DFT results

Q: What does HSE06 give for In1 K5 O2 S1 in P4/mmm?
A: The calculated Eg is 0.00 eV.

Q: What does HSE06 give for In1 P1 Pt5 in P4/mmm?
A: The formation enthalpy is -0.64 eV atom⁻¹.

Task: estimate the r2SCAN result for Br2 Cl4 K2 Mn1 in I4/mmm.
Answer: average volume per atom 27.1 A^3/atom

Task: estimate the r2SCAN result for Ge1 Li2 Pb1 Se4 in I-42m.
Answer: lattice constant a 6.864 Å, c 8.148 Å, calculated density 5.273 g cm⁻³ and nearest-neighbor distance averaged over all atoms 2.518 Å

Q: What does PBEsol give for α-quartz GeO2 (-0.8% uniaxial strain along [1-100])?
A: The lowest zone-centre optic mode frequency (negative when imaginary) is 114.4 cm-1, the mean electronic dielectric constant ε∞ is 3.216 and the static refractive index n(0) averaged over directions is 1.793.
As measured, unstrained GeO2 (P42/mnm) has an electronic permittivity of 4.1 (in the basal plane). As measured, unstrained GeO2 (quartz, P3121) has a refractive index of 1.735.

Task: estimate the BEEF-vdW result for C3 Ge1 Hf3 Sn1 in Amm2.
Answer: average volume per atom 19.0 A^3/atom

Q: What does r2SCAN+D3(BJ) give for 1T-SnS2 (+2.25% shear strain between [1-100] and [0001])?
A: The strain energy is 0.325 meV/atom and the σ_shear is 0.191 GPa.

Q: What does LDA give for Ba3 La1 in Pmm2?
A: The average volume per atom is 45.9 A^3/atom.